Compound, Space group, System, Functional, Remark, Result, experimental value
GePb, P3m1, -, PBEsol, -, D(E) averaged from about 0.2 eV below to about 0.2 eV above E_F 0.389 states/eV per atom, -
Cl6GaSc, R3, -, PBE+D3(BJ), -, E_f -1.7 eV atom⁻¹, -
GeZn3O4, P4/mmm, on the lattice of CdZn3O4, HSE06, -, calculated E_g 0.0 eV, -
Cu7Ni, Fm-3m, -, PBEsol, -, lattice parameter a 7.102 Å; D_calc 9.338 g/cm^3; mean nearest-neighbour distance 2.511 Å; smallest first-neighbour distance of copper 2.511 Å; distance from Cu to its farthest first-shell neighbor 2.511 Å, -
SSeZn2, P3m1, +1% [11-20] uniaxial strain, SevenNet-0 (machine-learned potential), -, lowest optical phonon frequency at Γ (imaginary shown as negative) 67.56 1/cm, -
HfO8Zr3, Cmmm, at the lattice parameters of HfSn3O8, HSE06@PBE, -, calculated minimum vertical band gap 5.749 eV, -
CNNbTa, R3m, shear strain of +2.25% between the [1-100] and [0001] directions, WC, -, calculated E_g 0.0 eV, -
CrNbO4, I-4m2, -, PBEsol, doubtful: it includes the strain energy of another functional's geometry, E_f -2.4 eV atom⁻¹, -
Hf2NSe, Pmm2, -, MS2, -, calculated E_g 0.0 eV, -
AsInS2, P-6m2, -, PET-MAD-S 1.6 (machine-learned potential), -, lowest optical phonon frequency at Γ (imaginary shown as negative) -42.09 1/cm, -
Cd2O4SnZn, Pm, (001) plane strained biaxially by -2.4%, PBE+D3(BJ), -, calculated minimum vertical band gap 0.958 eV, -
Hf3O8Zr, P-4m2, -, PBE, -, E_f -3.4 eV atom⁻¹, -
CdSiCS, P3m1, -0.5% uniaxial strain along [0001], PBE, -, conduction-band effective mass 0.31 m0, -
CaO6PbSrTi, I-4, (001) plane strained biaxially by -1.5%, MACE-MPA-0 (machine-learned potential), -, total energy per atom referenced to zero strain 4.374 meV/atom; half-trace of the in-plane stress tensor (compression negative) -3.582 GPa, -
CrO3Sn, R3, -, PET-OMat-S (machine-learned potential), not the ground state; without LO-TO splitting, highest phonon wavenumber at q = 0 (without LO–TO splitting) 599 1/cm, -
Cu4ClI3, Cm, -, PBEsol, -, lowest optical phonon frequency at Γ (imaginary shown as negative) 30.44 1/cm, -
Al2NP, R3m, -0.75% biaxial strain in the (0001) plane, PBE, -, total energy per atom referenced to zero strain 1.281 meV/atom; half-trace of the in-plane stress tensor (compression negative) -1.680 GPa, -
MnCoPd3Ni3, Pmm2, -, PW91, -, net magnetic moment μ 1.1 μB/atom, -
FeBr2, -, "sheet, +2% biaxial strain in its plane", MACE-MPA-0 (machine-learned potential), -, total energy per atom referenced to zero strain 4.184 meV/atom; average in-plane stress (tensile positive) 0.778 N/m, -
tetragonal As2BaFe2, -, "uniaxial [001] strain of +1.6%, laterally clamped", r²SCAN+SOC, -, D(E) averaged from about 0.2 eV below to about 0.2 eV above E_F 0.606 states/eV per atom, -
CoAgGa, P3m1, spins ferromagnetic, PBE, -, lattice parameter a 2.827 Å; lattice parameter c 6.426 Å; D_calc 8.829 g/cm^3; mean nearest-neighbour distance 2.561 Å, -
CdZnSSe, P3m1, +3.6% uniaxial strain along [0001], HSEsol, -, calculated E_g 1.4 eV, "Cd0.5Zn0.5S0.5Se0.5 (wurtzite, P63mc): band gap = 2.45 eV (film, 300 K, optical transmission)"
Ta, Im-3m, -, MS2, -, D(E) averaged from about 0.2 eV below to about 0.2 eV above E_F 1.294 states/eV per atom; mean carrier speed at the Fermi energy 6.188 10⁵ m/s, -
CdO6PbS2, Pm, at the lattice parameters of PbCdSe2O6, PBE0@PBE, -, calculated E_g 4.4 eV, -
GeSi, P3m1, (0001) plane strained biaxially by +0.75%, GW (G₀W₀@PBEsol), -, calculated minimum vertical band gap 1.316 eV, -
O4SiSn, Cmmm, at the lattice parameters of GeSiO4, PBE, without LO-TO splitting, highest phonon wavenumber at q = 0 (without LO–TO splitting) 987 1/cm, -
InLiO2, P-6m2, "4 GPa, relaxed from P3m1", PBE0@PBE, -, calculated E_g 2.9 eV, "InLiO2 (I41/amd): optical gap = 4.0 eV (from a Tauc plot, at an unstated temperature, by diffuse reflectance, on a powder)"
GeO8Si2Sn, Pmmm, +2.4% [010] uniaxial strain, PBEsol, -, calculated minimum vertical band gap 2.154 eV, -
hexagonal diamond Si, -, +2.4% [1-100] uniaxial strain, SCC-DFTB (tight binding), -, calculated minimum vertical band gap 1.037 eV, "unstrained Si (Fd-3m): smallest direct gap = 3.4 eV (298 K, at Γ)"
Ga3InP2Sb2, R3m, -, PET-MAD-S 1.6 (machine-learned potential), -, elastic modulus C44 30.36 GPa; polycrystalline Poisson's ratio ν (Hill average) 0.263; empirically estimated Vickers hardness 4.970 GPa; polycrystalline longitudinal elastic wave velocity v_l 4.503 km/s; transverse wave speed c_T in a polycrystalline solid 2.554 km/s; Debye characteristic temperature from elastic data 285.8 K, -
cubic AlLaO3, Pm-3m, +1% uniaxial strain along [110], r²SCAN+D3(BJ)-ATM+SOC, -, volume 11 Å³ per atom, unstrained AlLaO3 (Pm-3m): volume = 11.08 Å³/atom (diffraction)
Al3InO8Sn2, Cm, -, PW91, -, orientationally averaged effective hole mass (harmonic average) 1.044 m0, -